At the evGW0@r2SCAN level, CdGaAsSe (R3m) (lattice parameters set to CdGaAsS values) shows a theoretical smallest direct gap of 1.684 eV. At the GGA-PBEsol level, Sn3PbTe4 (Pm-3m) shows a transverse speed of sound in a polycrystal of 2.063 km/s and an elastic Debye temperature of 215.4 K. At the HSE03 level, Fr2AgGaF6 (Fm-3m) ((111) biaxial strain, ε = -0.75%) shows a lowest optical phonon at the zone centre (negative if imaginary) of 56.74 cm⁻¹. At the optB88-vdW level, CaLaPd2As2 (P-3m1) shows a volume of 22 Å³ per atom. According to r²SCAN, Y2Cu3Si (R-3m) has a resistivity times mean free path, ρλ (along c) of 12.18 10⁻¹⁶ Ω m². According to TASK, BaCaScTaO6 (F-43m) has a mean electron mass of 0.61 electron masses. At the r²SCAN level, Fe3Co4Ge (P4/mmm) (P = 4 GPa) shows a lowest optical phonon at the zone centre (negative if imaginary) of 163.0 cm⁻¹. At the GW (G0W0@r2SCAN) level, ordered GaP0.8Sb0.2 (R3m) (P = 3 GPa) (remark: doubtful) shows a theoretical band gap of 0.7 eV. At the optB88-vdW level, fluorite-type PtSn2 (Fm-3m) ((111) biaxial strain, ε = +1%) (remark: without LO-TO splitting) shows a top optical phonon of 129 cm⁻¹. At the GGA-PBEsol level, Ba2Al2O5 (C2/m) (remark: doubtful: two programs disagree under PBEsol) shows a hole mass (harmonic mean over directions) of 2.752 m_e. According to GGA-PBEsol, titanium dioxide(B) (shear strain of +2.25% between the [001] and [010] directions) has an energy relative to the unstrained cell of 1.098 meV/atom and a shear stress of 1.326 GPa. According to r2SCAN+rVV10, Sb2S2Te (R3m) has a hole mass (harmonic mean over directions) of 0.307 m_e. According to SevenNet-0+D3(BJ) (machine-learned potential), BeCuGaS3 (Cm) has a volume of 17 Å³ per atom. At the r2SCAN+rVV10 level, A15 V3Ge (Pm-3n) (-2.4% uniaxial strain along [110]) shows a volume of 13 Å³ per atom. Experiment gives unstrained V3Ge (Pm-3n) a volume of 13.69 Å³/atom (diffraction). At the AM05 level, Hg3SSe2 (P3m1) shows a theoretical band gap of 0.0 eV. According to r²SCAN, Mg4ZnS2Se3 (Imm2) ((001) biaxial strain, ε = +0.75%) has a volume of 24 Å³ per atom.